Simulation summary

* L12 Ni3Fe (Pm-3m), +3% biaxial strain in the (001) plane: EAM (force field) energy difference ΔE with respect to the unstrained lattice 14.73 meV/atom, average in-plane normal stress (+ tensile, − compressive) 6.090 GPa
* AlB2-type yttrium diboride, +1% biaxial strain in the (0001) plane: DFT-r2SCAN atomic volume 12.3 Å³/atom; vs observed: unstrained YB2 (P6/mmm): volume = 12.12 Å³/atom (diffraction)
* Sr₂ZnN₂ (#139), +2% biaxial strain in the (100) plane, other dimensions held: DFT (LDA) calculated energy gap 0.59 eV
* α-tantalum hemicarbide, at 10 GPa: DFT-PBE ρ × λ parallel to the c axis 19.50 10⁻¹⁶ Ω m²
* rutile SnO2 (P42/mnm), +1.2% biaxial strain in the (110) plane: DFT-PBEsol (remark: without LO-TO splitting) highest Γ-point phonon frequency 714 1/cm; vs observed: unstrained SnO2 (rutile, P42/mnm): highest zone-centre phonon = 777 cm⁻¹ (single crystal, B2g mode)
* SnBi (#64), -2.25% uniaxial strain along [010], other dimensions held: DFT-PBE near-Fermi-level density of states (DOS, window half-width ≈ 0.2 eV) 0.536 states/eV per atom, energy difference ΔE with respect to the unstrained lattice 4.523 meV/atom, stress along the uniaxial loading direction (positive for tension) -2.185 GPa
* Ir2Pd (I4/mmm), -0.8% biaxial strain in the (001) plane: DFT (LDA) near-Fermi-level density of states (DOS, window half-width ≈ 0.2 eV) 1.244 states/eV per atom, ⟨vF⟩ 4.169 10⁵ m/s
* In2AsAlN4 (I-4): DFT-r2SCAN calculated density 5.688 g cm⁻³, mean nearest-neighbour distance 2.002 Å, lattice constant a 4.839 Å, c lattice constant 9.665 Å, mean distance d_avg of the 4 nearest atoms from the As site 2.151 Å
* silica (SiO₂) (#1), -1.2% biaxial strain in the (001) plane: DFT-PBEsol atomic volume 17.0 Å³/atom; vs observed: unstrained SiO2 (P1): volume = 14.74 Å³/atom (diffraction)
* HfZr (Pm-3m): DFT-r2SCAN heat of formation 0.17 eV atom⁻¹
* TiVCN (#123): DFT-PBEsol atomic volume 9.0 Å³/atom
* ordered Ga₀.₂Al₀.₈P₀.₈As₀.₂ (#160), at 2 GPa: DFT (LDA) me* 0.32 m_e